formula, symmetry, case, functional, volume [Å³ per atom], experiment
Sr2CdPd4Sb3, P-4m2, -, DFT (r2SCAN), 23.1, -
TaNbI6Br2, C2, +1.5% uniaxial strain along [010], rVV10, 34.8, -
InN, P6_3/mmc, -, DFT (PBEsol), 12.9, InN (P63mc): volume = 15.39 Å³/atom (diffraction)
NaCrTe2, P-3m1, -, PET-OMat-S (machine-learned potential), 26.5, -
Hf2STe3, C2/m, +2% biaxial strain in the (100) plane, r²SCAN+D3(BJ), 31.0, -
LuRhH6, R-3m, -, DFT (PBEsol), 7.6, -
LaO2, I41/amd, -, SevenNet-l3i5 (machine-learned potential), 21.4, -
NaF5, I41/amd, -, DFT (r2SCAN), 12.8, -
TaMo2Se2Te4, P3m1, -, BEEF-vdW, 26.5, -
C12H12Br4CuN2, P-1, biaxially strained by +1.6% in the (100) plane, HSE06+D3(BJ), 12.2, "unstrained C12H12Br4CuN2 (P-1): volume = 12.62 Å³/atom (120 K, diffraction)"
MnCo4Al5, P4/mmm, under uniaxial strain of +0.75% in the [100] direction, PET-OMat-S (machine-learned potential), 11.9, -
BaAgSn6, P4/mmm, -, WC, 30.0, -
MgCd2Zn2O5, I-4m2, biaxially strained by +0.8% in the (001) plane, DFT (PBEsol), 13.5, -
W4IrPt3, Fmm2, under uniaxial strain of +1.6% in the [010] direction, PET-OMat-S (machine-learned potential), 15.6, -
ordered Si0.4Ge0.6, R3m, at 4.5 GPa, DFT (r2SCAN), 20.6, -
RbCoGaF6, P-31c, -, DFT (r2SCAN), 16.2, -
ordered GaSb0.25As0.75, Cm, under uniaxial strain of +1.5% in the [001] direction, DFT (LDA), 24.1, -
LuCuO2, P6_3/mmc, -, DFT (r2SCAN), 14.6, -
PtCu2, P-3m1, -, DFT (PBEsol), 12.9, -
Nb2MoO6, P-31m, "P-31m-ordered, unlike-pair fraction 33%", DFT (r2SCAN), 11.3, -
Zr3Ni3Ge2Si, P-62m, -, hybrid DFT (HSE06), 15.3, -
CuTaF6, C2/m, -, rev-vdW-DF2, 14.8, -
Ru3CoAl4, I4/mmm, biaxially strained by +1% in the (110) plane, DFT (PBEsol), 12.9, -
L12 FePd3, -, under uniaxial strain of -0.8% in the [110] direction, MEAM (force field), 14.2, -